Computed values

high-temperature clinoenstatite (magnesium metasilicate) [C2/c, #15]; revPBE; calculated smallest valence-to-conduction band gap at the same k-point: 4.815 eV; vs experiment: MgSiO3 (enstatite, Pbca): band gap 8.8 eV (300 K, normal-incidence specular reflectance)
MoSeTe [P6$_{3}$mc, #186]; LDA; calculated smallest valence-to-conduction band gap at the same k-point: 1.337 eV
orthorhombic germanium monosulfide, two-dimensional structure, 1 ML; rev-vdW-DF2; calculated smallest valence-to-conduction band gap at the same k-point: 1.673 eV; vs experiment: bulk GeS (Pnma): smallest direct gap 1.6 eV (single crystal, room-temperature absorption)
rhombohedral Bi₂SSeTe [R3m, #160], nanosheet, layer number N = 1; PW91; calculated smallest valence-to-conduction band gap at the same k-point: 1.124 eV
InN [F-43m], (110) surface, 14.1 Å film; HSE06; calculated smallest valence-to-conduction band gap at the same k-point: 0.956 eV; vs experiment: bulk InN (zincblende, F-43m): band gap 0.61 eV (direct)
sphalerite-type cadmium selenide, (1 1 0) face, t$_{film}$ = 4.3 Å; r2SCAN; calculated smallest valence-to-conduction band gap at the same k-point: 2.274 eV; vs experiment: bulk CdSe (zincblende, F-43m): band gap 1.7 eV (300 K)
Ga$_{3}$AlN$_{4}$ [P3m1, #156], (11-20) face, t$_{film}$ = 7.9 Å; HSE06@PBE; calculated smallest valence-to-conduction band gap at the same k-point: 3.200 eV; vs experiment: Ga3AlN4 (alloy, P63mc): band gap 3.95 eV (film, 106 nm, 300 K, spectroscopic ellipsometry)
LiAg$_{3}$Cl$_{4}$ [C2/m, #12]; HSE06@PBE; calculated smallest valence-to-conduction band gap at the same k-point: 2.949 eV